Computed values

| Crystal | Symmetry | System | experiment | Method | Remark | Result |
|---|---|---|---|---|---|---|
| ScInCu₂O₄ | P-3m1 | at the lattice parameters of Cu₂InAlO₄ | - | DFT-PBE | - | bulk modulus 191 GPa |
| Sn3Si2Ge5 | R3m | - | - | GFN1-xTB (tight binding) | - | shear modulus (Hill average) 24.81 GPa; Young's modulus (Hill average) 65.77 GPa; elastic constant C11 94.62 GPa; elastic constant C12 46.93 GPa; elastic constant C13 41.15 GPa; elastic constant C33 119.0 GPa |
| InGa4AsSb4 | R3m | -0.5% biaxial strain in the (11-20) plane | - | DFT-PBE | - | volume 29.8 Å³/atom |
| SnGe₅ | Imm2 | +0.8% (100) biaxial strain | - | DFT-PBEsol | - | density of states within about 0.2 eV of the Fermi level 0.040 states/eV per atom; energy relative to the unstrained cell 1.232 meV/atom; mean in-plane stress, positive in tension 1.045 GPa |
| C | Ia-3 | -1.2% (110) biaxial strain | unstrained C (diamond, Fd-3m): hole mass = 0.75 m_e (300 K, density-of-states) | SCC-DFTB (tight binding) | - | hole mass (harmonic mean over directions) 0.628 m_e |
| Al₅AgSe₈ | F-43m | -1.5% (001) biaxial strain | - | HSE06@PBE | - | calculated band gap 1.38 eV |
| MoSSe | - | 2D sheet, +2% in-plane biaxial strain | - | DFT-PBE | - | calculated smallest direct gap 1.363 eV |
| GaAu₅ | R32 | +2% (11-20) biaxial strain | - | PBEsol+D3(BJ) | - | density of states within about 0.2 eV of the Fermi level 0.303 states/eV per atom |
| SnSSe | P-3m1 | -2.4% (0001) biaxial strain, out-of-plane dimension fixed | - | PET-OMat-S+D3(BJ) (machine-learned potential) | - | energy relative to the unstrained cell 14.00 meV/atom; mean in-plane stress, positive in tension -4.167 GPa |
| Ti | Fm-3m | - | Ti (P63/mmc): bulk modulus = 105 GPa | DFT-PBEsol | - | bulk modulus 116 GPa |
| HfWO₄ | Cmmm | +2.4% (001) biaxial strain, out-of-plane dimension fixed | - | DFT-PBE | - | density of states within about 0.2 eV of the Fermi level 0.795 states/eV per atom; energy relative to the unstrained cell 19.54 meV/atom; mean in-plane stress, positive in tension 10.82 GPa |
| ordered In₀.₇₅Ga₀.₂₅Se | P3m1 | uniaxial ε_[1-100] = +2%, ε⊥ = 0 | - | PBE+D3(BJ) | - | calculated smallest direct gap 0.175 eV |
| WSiC₂ | P3m1 | uniaxial strain ∥ [11-20]: -1.5% | - | DFT-r2SCAN | - | calculated band gap 0.00 eV |
| Pd3PtNi8 | C2/m | - | - | MACE-MPA-0 (machine-learned potential) | - | lowest optical phonon at the zone centre (negative if imaginary) 75.74 cm⁻¹ |
| Co₃Pt₂Fe₂ | I4/mmm | -1.5% (100) biaxial strain | - | MACE-MPA-0 (machine-learned potential) | - | energy relative to the unstrained cell 7.086 meV/atom; mean in-plane stress, positive in tension -5.966 GPa |
| ScYSi₂O₇ | C2 | -1.5% (001) biaxial strain | - | DFT-PBE | - | hole mass (harmonic mean over directions) 2.622 m_e; energy relative to the unstrained cell 4.062 meV/atom; mean in-plane stress, positive in tension -3.365 GPa |
| ordered TiGa₀.₅Al₀.₅ | Pmm2 | - | - | PET-OMat-S (machine-learned potential) | - | shear modulus (Hill average) 61.06 GPa; Young's modulus (Hill average) 154.3 GPa |
| Zn₂CuI₆ | - | 2D sheet, at the lattice parameters of CuNi₂I₆ | - | DFT-PBE | doubtful | magnetic moment 0.07 μB/atom |
| B3 HfN | - | - | - | DFT-PBE | - | density of states within about 0.2 eV of the Fermi level 0.314 states/eV per atom; mean Fermi velocity 7.512 10⁵ m/s |
| trigonal Cs₃Sb₂Br₉ | - | uniaxial ε_[1-100] = +2%, ε⊥ = 0 | - | DFT-PBE | doubtful | shortest distance from Cs to its first shell of neighbours 4.041 Å |
| Rb2O6BrCl | Cm | on the lattice of Cs2O6BrCl | - | DFT-PBEsol | - | mean distance to the nearest neighbour 1.891 Å; mean distance from the Rb site to its 19 nearest neighbours 3.552 Å |
| Ta₂CoO₆ | P4₂/mnm | - | - | SCAN | - | largest spin moment on one atom 2.677 μB |
| cubic Laves phase V₂Zr | - | -2.4% (001) biaxial strain | unstrained V2Zr (Fd-3m): volume = 17.01 Å³/atom (diffraction) | DFT (LDA) | - | volume 15.3 Å³/atom |
| Fe₂CaP₂ | I4/mmm | - | volume = 14.84 Å³/atom (diffraction) | PET-OMat-S (machine-learned potential) | - | volume 14.4 Å³/atom |
| ordered Cd₀.₂₅Mg₀.₅Zn₀.₂₅Te | P-42m | uniaxial strain ∥ [100]: -1% | - | CHGNet 0.3.0+D3(BJ) (machine-learned potential) | - | energy relative to the unstrained cell 0.073 meV/atom; uniaxial stress, positive in tension -0.075 GPa |
| TaY₃O₇ | Cmmm | - | - | SevenNet-l3i5 (machine-learned potential) | - | lowest optical phonon at the zone centre (negative if imaginary) -151.0 cm⁻¹ |
| Bi₂ScSbTe₆ | R3m | - | - | PBE+D3(BJ) | doubtful | electron effective mass 0.35 m_e |
| Gd2Co2Pb | P4/mbm | - | - | PBE+U | - | magnetic moment 2.51 μB/atom |
| fcc La | Fm-3m | - | Debye temperature = 142 K (β, calorimetric, low-temperature limit); La (α, P63/mmc): transverse speed of sound = 1540 m/s | DFT-PBE | - | transverse speed of sound in a polycrystal 1.522 km/s; elastic Debye temperature 151.4 K |
| FeNbSb | F-43m | - | band gap = 0.41 eV (room-temperature FTIR reflectance) | PBEsol0 | - | calculated band gap 1.95 eV |
| VYAs₂ | P4/mmm | -3% (001) biaxial strain | - | DFT (LDA) | - | density of states within about 0.4 eV of the Fermi level 0.728 states/eV per atom; largest spin moment on one atom 2.140 μB |
| In₂Ni₃S₂ shandite | - | - | - | DFT-r2SCAN | - | formation energy -0.50 eV/atom |